Computed values

Compound; Symmetry; Case; Functional; Remark; Result; experiment
cubic VAlCaSrO₆; F4̄3m; -; DFT (r2SCAN); -; calculated electronic band gap 1.5 eV; -
orthorhombic CuLuO₃; Pbcm; -; r2SCAN+U; -; magnetic moment per atom 0.0 Bohr magnetons per atom; -
rhombohedral ordered Ga₁.₅Al₀.₅O₃; R3̄; -; hybrid DFT (HSE06); -; calculated electronic band gap 5.3 eV; Ga1.5Al0.5O3 (alloy, monoclinic beta, C2/m): band gap 5.15 eV (film, XPS energy loss onset)
α-MgH₂; -; (110) surface; DFT (r2SCAN); -; ionization potential (IP) 6.2 eV; -
monoclinic Hf₅Se₈; C2/m; -; r2SCAN+rVV10, with independent particles; -; "optical constant k of the film at 193 nm 1.78; film refractive index at 193 nm 2.50; thickness for OD 3 at 193 nm 58 nm"; -
cubic PtFe₃; Pm3̄n; (321) surface; DFT (r2SCAN); -; E_vac − E_F 4.2 eV; -
monoclinic CdCuBS₃; Cc; -; r2SCAN+rVV10; -; formation energy -0.5 eV atom⁻¹; -
rhombohedral perovskite AlBiO₃; -; -; r2SCANh; -; formation energy -2.3 eV atom⁻¹; -
tetragonal NiCoSi₄; P4/mmm; -; DFT (r2SCAN); -; "G-modulus 88 GPa; E 228 GPa"; -
tetragonal BiZnSb; P4₁2₁2; (001) surface; r2SCAN+rVV10; -; ionization potential (IP) 4.3 eV; -
monoclinic In₂Hg₂Se₅; C2; -; r2SCAN+rVV10; -; bulk elastic modulus 35 GPa; -
ilmenite-type MgGeO₃; -; temperature: 300; DFT (r2SCAN); -; "maximum directional lattice thermal conductivity at 300 K from the Boltzmann transport equation with r2SCAN 18.14 W/mK; direction-averaged phonon thermal conductivity of the isotopically pure crystal at 300 K from the Boltzmann transport equation with r2SCAN 17.46 W/mK; 4-phonon to total scattering rate ratio for heat-carrying modes (phonon BTE, r2SCAN, 300 K) 2.7 %; phonon mean free path at 50% cumulative lattice thermal conductivity at 300 K (BTE, r2SCAN) 66.9 nm; phononic thermal conductivity κ_ph parallel to the crystallographic a axis at 300 K from the BTE at the r2SCAN level 18.14 W/mK; κ_lat,b (300 K, BTE, r2SCAN) 18.14 W/mK"; -
rhombohedral CrB₃; R3̄m; (011̄5) surface, no spin; DFT (r2SCAN); -; E_vac − E_F 4.5 eV; -
orthorhombic AlBa₁₁As₉; Iba2; -; hybrid DFT (HSE06); -; calculated smallest valence-to-conduction band separation at the same k-point 1.59 eV; -
orthorhombic Pt₆TaHf₂; Cmcm; -; DFT (r2SCAN); -; mean atomic volume 17 Å3/atom; -
tetragonal AlLiGe₂P₄; I4̄; -; hybrid DFT (HSE06); -; "calculated smallest valence-to-conduction band separation at the same k-point 2.05 eV; ρ_calc 3.13 g/cm^3; energy relative to competing phases 18 meV per atom"; -
2H-WTe2; P63/mmc; -; r2SCAN+rVV10; -; magnetic moment per atom 0.0 Bohr magnetons per atom; -
trigonal CdSr₂O₃; P3̄m1; carriers: electrons, per-atom: 0.05; DFT (r2SCAN); -; "SC transition temperature (r2SCAN, electron-doped, 0.05 e⁻/atom) 1.9 K; T_c (anisotropic, r2SCAN, 0.05 e⁻/atom doping) 1.9 K; λ (r2SCAN, electron doping of 0.05 e/atom) 0.45; α²F-weighted log-average phonon energy from r2SCAN with 0.05 excess electrons per atom 23.9 meV"; -
baddeleyite-type NbON; P2₁/c; (100) surface; r2SCAN+rVV10; -; surface formation energy 1.6 J/m2; -
orthorhombic Al₄OsRu; F222; -; hybrid DFT (HSE06); -; "calculated smallest valence-to-conduction band separation at the same k-point 1.89 eV; ρ_calc 8.07 g/cm^3; energy relative to competing phases 7 meV per atom"; -
tetragonal Al₂HgGeAs₄; I4̄2m; -; r2SCAN+rVV10; -; "ρ_calc 5.49 g/cm^3; energy relative to competing phases 37 meV per atom; cohesive energy of the solid 3.36 eV atom⁻¹"; -
tetragonal Bi₂Au₅Sr₁₀Sb₃; I4/mmm; -; r2SCAN+rVV10; -; formation energy -1.0 eV atom⁻¹; -
TiTa6MnFe8Sb8; F-43m; double counting: fixed, bands: r2scan, kelvin: 600; r2SCAN+DMFT at 600 K with a fixed double counting; -; relative change in ρ at one-tenth of the assumed scattering rate 70 %; -
monoclinic TiSi₂O₆; C2; -; G₀W₀@r2SCAN; -; "calculated direct bandgap E_g,dir (G0W0 with SOC) 7.79 eV; lowest direct bandgap relative to the fundamental bandgap (one-shot GW with spin-orbit interaction) 0.08 eV"; -
Nb3VO8; P-4m2; -; DFT (r2SCAN); -; "G-modulus 64 GPa; E 166 GPa"; -
rhombohedral Ti₃Mg₂C₂O₃; R3̄m; -; DFT (r2SCAN); -; "ρ_calc 4.47 g/cm^3; energy relative to competing phases 14 meV per atom; cohesive energy of the solid 6.29 eV atom⁻¹; density of states at the Fermi level 0.19 per eV per atom"; -
tetragonal Au₂Cu₃; I4/mmm; (112) surface; r2SCAN+rVV10; -; surface formation energy 1.7 J/m2; Cu0.6Au0.4 (alloy): mean surface energy 0.93 J/m² (1123 K)
tetragonal ordered Sn₀.₂₅Ge₀.₂₅Si₀.₅; I4̄2d; (105) surface; DFT (r2SCAN); may be polar; surface formation energy 1.2 J/m2; -
MoO3; P-62m; -; hybrid DFT (HSE06); -; calculated smallest valence-to-conduction band separation at the same k-point 3.64 eV; MoO3 (orthorhombic alpha-MoO3, Pnma): smallest direct gap 3.2 eV (nanostructure, diffuse reflectance spectroscopy)
TaV3O10; P1; -; r2SCAN+U; -; "ρ_calc 5.45 g/cm^3; energy relative to competing phases 67 meV per atom"; -
AgScSe2; Fd-3m; temperature: 300, bands: hse06, carriers: holes, doping: 19; phonons at Γ and the response to a field (r2SCAN); -; "ε_s (AMSET input) 28.5; effective polar phonon energy 25 meV"; -
TaNiAl; F-43m; -; DFT (r2SCAN); -; formation energy -0.4 eV atom⁻¹; -